LaNi12B6 (Cmc21) / r2SCAN+D4 / volume 10.1 Å³ per atom [experimental value: volume 10.37 Å³/atom (diffraction)]